Compound	Space group	Case	Method	Remark	Result	experiment
rhombohedral Sn2ZnMgO6	R3, rhombohedral	-	rigid-ion Morse (force field)	-	shear modulus (Hill average) 64.37 GPa; Young's modulus (Hill average) 168.8 GPa; elastic constant C11 288.2 GPa; elastic constant C12 115.1 GPa; elastic constant C13 81.46 GPa; elastic constant C33 228.0 GPa	-
trigonal ZnCdSe2	P3m1, trigonal	-0.5% biaxial strain parallel to (0001)	PET-MAD-S 1.6 (machine-learned potential)	without LO-TO splitting	top optical phonon 209 cm⁻¹	-
GaAlAs2	P-4m2	on the lattice of GaAlP2	PBE	without LO-TO splitting	top optical phonon 408 cm⁻¹	-
trigonal Ga3InTe4	P3m1, trigonal	+4.5% biaxial strain parallel to (0001)	PBE+D3(BJ)	-	lattice constant a 4.315 Å; lattice constant c 16.46 Å; density 5.221 g/cm³; mean distance to the nearest neighbour 2.662 Å; shortest distance from In to its first shell of neighbours 2.629 Å; longest distance from In to its first shell of neighbours 2.857 Å	-
trigonal GeCSi2O8	P3, trigonal	pressure: 5 GPa	PBE	-	mean electron mass 0.76 electron masses	-
orthorhombic NiTiGe	Pnma, orthorhombic	pressure: 3 GPa	LDA	-	volume 13.0 Å³ per atom	-
cubic Zr3HfS8	P-43m, cubic	-	PBEsol	without LO-TO splitting	top optical phonon 381 cm⁻¹	-
orthorhombic AuAgO	Cmme, orthorhombic	-	PBEsol	without LO-TO splitting	top optical phonon 593 cm⁻¹	-
Ga3O4	Fd-3m	-	PBE	-	volume 11.4 Å³ per atom	-
In3Na5O4	Pmm2	+0.5% uniaxial strain along [010]	r2SCAN	-	lattice constant a 3.495 Å; lattice constant b 7.644 Å; lattice constant c 8.015 Å; density 4.059 g/cm³; mean distance to the nearest neighbour 2.244 Å; shortest distance from In to its first shell of neighbours 2.137 Å	-
Co2ZrSnH6	Amm2	-	PBEsol	-	volume 8.4 Å³ per atom	-
Rb2Sn2O5	P4/mmm	+1.2% uniaxial strain along [100]	PBEsol	-	density of states within about 0.2 eV of the Fermi level 0.119 states/eV per atom; energy relative to the unstrained cell -0.025 meV/atom; uniaxial stress, positive in tension 0.061 GPa	-
In6TeSSe4	-	sheet	HSE06@PBE	-	computed band gap 2.17 eV	-
hexagonal Ba2CsPI2	P-6m2, hexagonal	lattice parameters set to CsBa2PBr2 values	GW (G₀W₀@LDA)	-	computed band gap 1.95 eV	-
Sn3GeO8	C2/m	+3% biaxial strain in the (001) plane	CHGNet 0.3.0+D3(BJ) (machine-learned potential)	-	energy relative to the unstrained cell 10.58 meV/atom; mean in-plane stress, positive in tension 4.969 GPa	-
Ge3Si3N8	R3	+0.5% uniaxial strain along [0001]	HSE06@PBE	-	computed smallest direct gap 4.401 eV	-
orthorhombic disilver sulfide	Cmce, orthorhombic	-	PBEsol	-	energy of formation 0.02 eV per atom	Ag2S (α, orthorhombic, P21/c): formation enthalpy -32.6 kJ/mol (298 K)
ScRuNi2O6	R3	on the lattice of ScRuFe2O6	PBE	-	mean distance to the nearest neighbour 2.004 Å	-
tetragonal Zr2CaSrO6	I-42m, tetragonal	uniaxial strain ∥ [001]: +1%	SevenNet-l3i5 (machine-learned potential)	-	volume 14.0 Å³ per atom	-
trigonal VBaLiF6	P-31c, trigonal	-	PBE+U	-	net moment 0.22 μB per atom	-
Mg3CdZn4O8	Pm	-2% uniaxial strain along [001]	PBEsol	-	lattice constant a 5.714 Å; lattice constant b 3.267 Å; lattice constant c 10.65 Å; density 4.860 g/cm³; mean distance to the nearest neighbour 1.973 Å; shortest distance from Mg to its first shell of neighbours 1.947 Å	-
tetragonal TiHf3O8	I-42m, tetragonal	uniaxial strain ∥ [110]: -1.2%	r2SCAN	-	volume 10.8 Å³ per atom	-
hexagonal Co4GeP	P-6m2, hexagonal	-	SevenNet-0 (machine-learned potential)	-	lowest optical phonon at the zone centre (negative if imaginary) -158.1 cm⁻¹	-
monoclinic GeSO3	P21/m, monoclinic	-	LDA	doubtful: it relaxed to a cell whose proportions differ from the given one's by over 8%	hole mass (harmonic mean over directions) 1.290 m_e	-
InAlO3	R32	-	PBE	-	mean electron mass 0.25 electron masses	-
trigonal B2NP	P3m1, trigonal	-	MACE-MPA-0 (machine-learned potential)	without LO-TO splitting	top optical phonon 731 cm⁻¹	-
trigonal Pb2K2PSb	P3m1, trigonal	-	rev-vdW-DF2	-	elastic constant C13 14.30 GPa; elastic constant C33 25.87 GPa; elastic constant C44 13.82 GPa; Poisson's ratio (Hill average) 0.255; longitudinal speed of sound in a polycrystal 2.733 km/s; transverse speed of sound in a polycrystal 1.568 km/s	-
GeSi5	P3m1	+2.25% biaxial strain in the (0001) plane	PET-OMat-S (machine-learned potential)	-	energy relative to the unstrained cell 12.60 meV/atom; mean in-plane stress, positive in tension 4.106 GPa	-
trigonal Al5InN6	P3m1, trigonal	under +5.4% shear between [0001] and [11-20]	PBE+D3(BJ)	-	computed band gap 1.45 eV	-
tetragonal Al3NiW	I4mm, tetragonal	pressure: 5 GPa	rev-vdW-DF2	-	volume 13.6 Å³ per atom	-
trigonal lanthanum scandium oxide	P3m1, trigonal	pressure: 3 GPa	HSE06	-	computed smallest direct gap 5.388 eV	LaScO3 (Pnma) at ambient pressure: band gap 6.0 eV (onset of optical conductivity)
hexagonal YAgO2	P63/mmc, hexagonal	-	PBEsol	-	static permittivity 10.6	-